Q: What does DFT-HSE06 give for W2TmCsO8 [P-3m1]?
A: The cell volume per atom is 21.8 A^3/atom.

Task: estimate the DFT-r2SCAN result for Bi4O4S3 [Amm2].
Answer: cell volume per atom 18.7 A^3/atom

Q: What does r²SCAN+U give for V2Ni2SrO8 [I41cd]?
A: The cell volume per atom is 11.9 A^3/atom.
When V2Ni2SrO8 (I41cd) is measured, the volume is 11.84 Å³/atom (diffraction).

Task: estimate the DFT-r2SCAN result for CdSiAsP [I212121].
Answer: cell volume per atom 22.5 A^3/atom

Q: What does DFT-r2SCAN give for Sn5SrBa4O15 [P4/mmm]?
A: The cell volume per atom is 14.0 A^3/atom.

Task: estimate the r²SCAN+rVV10 result for sulvanite-type TaCu3Te4.
Answer: cell volume per atom 25.8 A^3/atom

Q: What does DFT-r2SCAN give for InTlS2-III?
A: The cell volume per atom is 24.2 A^3/atom.
In experiments on it, the volume is 23.43 Å³/atom (diffraction).

Task: estimate the DFT-r2SCAN result for Sn8Cd3Be4WP16 [I-4].
Answer: cell volume per atom 22.3 A^3/atom

Task: estimate the DFT-r2SCAN result for Pt2BaP3 [P21/c].
Answer: cell volume per atom 22.6 A^3/atom

Task: estimate the r²SCAN+rVV10 result for Rb2TeCl4 [I4/mmm].
Answer: cell volume per atom 32.9 A^3/atom

Q: What does DFT-r2SCAN give for LiCaNi2As2 [P-3m1]?
A: The cell volume per atom is 15.8 A^3/atom.

Task: estimate the DFT-r2SCAN result for Ra3Se2O9 [P63/mmc].
Answer: cell volume per atom 15.1 A^3/atom

Q: What does DFT-r2SCAN give for InPd2Ho6 [Immm]?
A: The cell volume per atom is 26.1 A^3/atom.

Q: What does DFT-r2SCAN give for Pr2Ni10H [Cmm2] (no spin)?
A: The cell volume per atom is 12.9 A^3/atom.

Task: estimate the DFT-r2SCAN result for CoBa3O5 [I4/mcm].
Answer: cell volume per atom 17.1 A^3/atom

Q: What does DFT-r2SCAN give for Bi2CaSe2F4 [I4/mmm]?
A: The cell volume per atom is 17.5 A^3/atom.